Computed values

Q: What does r2SCAN give for cubic CoNi3Si8 [Pm-3m]?
A: The elastic shear modulus is 85.6 GPa, the E-modulus is 221 GPa, the Poisson's ratio ν is 0.29, the crystallographic density Dx is 4.98 g/cm3, the inverse volume compressibility is 177 GPa and the A^U is 0.86.

Q: What does r2SCAN give for monoclinic TaPt2Cu2 [C2/m]?
A: The elastic shear modulus is 80.1 GPa, the E-modulus is 215 GPa, the Poisson's ratio ν is 0.34, the crystallographic density Dx is 16.3 g/cm3, the inverse volume compressibility is 229 GPa and the A^U is 1.0.

Q: What does r2SCAN give for PdAu8 [I4/mmm]?
A: The elastic shear modulus is 25.6 GPa, the E-modulus is 72.9 GPa, the Poisson's ratio ν is 0.42, the crystallographic density Dx is 18 g/cm3, the inverse volume compressibility is 158 GPa and the A^U is 0.94.

Task: estimate the r2SCAN result for Ta2Nb3Mo2 [R-3m].
Answer: elastic shear modulus 48.7 GPa, E-modulus 135 GPa, Poisson's ratio ν 0.39, crystallographic density Dx 11.5 g/cm3, inverse volume compressibility 207 GPa and A^U 2.2

Task: estimate the r2SCAN result for rhombohedral Ba3Cu2Al7 [R-3m].
Answer: elastic shear modulus 33.0 GPa, E-modulus 82.1 GPa, Poisson's ratio ν 0.24, crystallographic density Dx 4.47 g/cm3, inverse volume compressibility 53.5 GPa and A^U 0.23

Q: What does r2SCAN give for tetragonal Zr8Sn [I4/mmm]?
A: The elastic shear modulus is 40.5 GPa, the E-modulus is 107 GPa, the Poisson's ratio ν is 0.32, the crystallographic density Dx is 6.83 g/cm3, the inverse volume compressibility is 97.3 GPa and the A^U is 0.96.

Task: estimate the r2SCAN result for tetragonal MgCo2RhC [P4/mmm].
Answer: elastic shear modulus 92.9 GPa, E-modulus 236 GPa, Poisson's ratio ν 0.27, crystallographic density Dx 7.29 g/cm3, inverse volume compressibility 171 GPa and A^U 0.38

Task: estimate the r2SCAN result for HfCr2 [Fd-3m].
Answer: elastic shear modulus 67.6 GPa, E-modulus 150 GPa, Poisson's ratio ν 0.11, crystallographic density Dx 9.96 g/cm3, inverse volume compressibility 63.4 GPa and A^U 0.01
When HfCr2 (C14, P63/mmc) is measured, the density is 10.2 g/cm³.

Task: estimate the r2SCAN result for Sc4TeS2 [Cmcm].
Answer: elastic shear modulus 35.0 GPa, E-modulus 92.7 GPa, Poisson's ratio ν 0.33, crystallographic density Dx 4.32 g/cm3, inverse volume compressibility 88.5 GPa and A^U 1.6

Task: estimate the r2SCAN result for orthorhombic Ni2Pt3Cu3 [Immm].
Answer: elastic shear modulus 68.4 GPa, E-modulus 185 GPa, Poisson's ratio ν 0.35, crystallographic density Dx 14.5 g/cm3, inverse volume compressibility 208 GPa and A^U 0.65

Q: What does r2SCAN give for monoclinic Nb4W4Mo3 [C2/m]?
A: The elastic shear modulus is 101 GPa, the E-modulus is 268 GPa, the Poisson's ratio ν is 0.32, the crystallographic density Dx is 12.8 g/cm3, the inverse volume compressibility is 252 GPa and the A^U is 0.32.

Q: What does r2SCAN give for tetragonal Sr2MgCu3As4 [P-4m2]?
A: The elastic shear modulus is 39.2 GPa, the E-modulus is 99.9 GPa, the Poisson's ratio ν is 0.27, the crystallographic density Dx is 5.83 g/cm3, the inverse volume compressibility is 73.3 GPa and the A^U is 0.24.

Task: estimate the r2SCAN result for V4Al5 [C2/m].
Answer: elastic shear modulus 85.2 GPa, E-modulus 206 GPa, Poisson's ratio ν 0.21, crystallographic density Dx 4.24 g/cm3, inverse volume compressibility 117 GPa and A^U 1.1

Q: What does r²SCAN+U give for monoclinic LiMoP2O7 [P2_1]?
A: The elastic shear modulus is 41.7 GPa, the E-modulus is 104 GPa, the Poisson's ratio ν is 0.24, the crystallographic density Dx is 3.32 g/cm3, the inverse volume compressibility is 58.8 GPa and the A^U is 1.3.

Q: What does r2SCAN give for rhombohedral KCdAsO4 [R-3]?
A: The elastic shear modulus is 22.1 GPa, the E-modulus is 58.9 GPa, the Poisson's ratio ν is 0.33, the crystallographic density Dx is 4.04 g/cm3, the inverse volume compressibility is 59.4 GPa and the A^U is 0.62.

Task: estimate the r2SCAN result for cubic HfMn3Rh4 [Im-3m].
Answer: elastic shear modulus 86.6 GPa, E-modulus 225 GPa, Poisson's ratio ν 0.30, crystallographic density Dx 10.6 g/cm3, inverse volume compressibility 185 GPa and A^U 0.13

Q: What does r²SCAN+rVV10 give for Cu2InAlTe4 [I-4]?
A: The elastic shear modulus is 24.0 GPa, the E-modulus is 62.8 GPa, the Poisson's ratio ν is 0.31, the crystallographic density Dx is 5.70 g/cm3, the inverse volume compressibility is 55.3 GPa and the A^U is 0.74.

Q: What does r2SCAN give for TiAl3-type VPd3?
A: The elastic shear modulus is 76.4 GPa, the E-modulus is 202 GPa, the Poisson's ratio ν is 0.32, the crystallographic density Dx is 10.6 g/cm3, the inverse volume compressibility is 185 GPa and the A^U is 1.4.
Measurements on VPd3 (alloy, Fm-3m) find a shear modulus of 68.5 GPa (ultrasonic sound velocities at 10 MHz) and a bulk modulus of 179.7 GPa (ultrasonic sound velocities at 10 MHz).

Q: What does r2SCAN give for tetragonal SrAu2F8 [I-4]?
A: The elastic shear modulus is 8.9 GPa, the E-modulus is 24.0 GPa, the Poisson's ratio ν is 0.36, the crystallographic density Dx is 6.30 g/cm3, the inverse volume compressibility is 27.2 GPa and the A^U is 1.3.

Q: What does r²SCAN+U give for Sr3Ta2MoO9 [P-3m1]?
A: The elastic shear modulus is 88.1 GPa, the E-modulus is 228 GPa, the Poisson's ratio ν is 0.29, the crystallographic density Dx is 7.24 g/cm3, the inverse volume compressibility is 182 GPa and the A^U is 0.86.

Task: estimate the r2SCAN result for orthorhombic BaCu2Si3 [Cmcm].
Answer: elastic shear modulus 49.0 GPa, E-modulus 122 GPa, Poisson's ratio ν 0.25, crystallographic density Dx 5.08 g/cm3, inverse volume compressibility 79.7 GPa and A^U 0.13

Q: What does r2SCAN give for monoclinic BaAg2GeF8 [P2/m]?
A: The elastic shear modulus is 11.7 GPa, the E-modulus is 32.1 GPa, the Poisson's ratio ν is 0.37, the crystallographic density Dx is 5.22 g/cm3, the inverse volume compressibility is 31.9 GPa and the A^U is 4.4.

Task: estimate the r2SCAN result for orthorhombic EuAuAl [Pnma].
Answer: elastic shear modulus 28.1 GPa, E-modulus 74.5 GPa, Poisson's ratio ν 0.33, crystallographic density Dx 9.31 g/cm3, inverse volume compressibility 71.4 GPa and A^U 0.46

Task: estimate the r2SCAN result for cubic AgMnCr4Se8 [F-43m].
Answer: elastic shear modulus 21.2 GPa, E-modulus 58.0 GPa, Poisson's ratio ν 0.37, crystallographic density Dx 5.49 g/cm3, inverse volume compressibility 72.9 GPa and A^U 0.12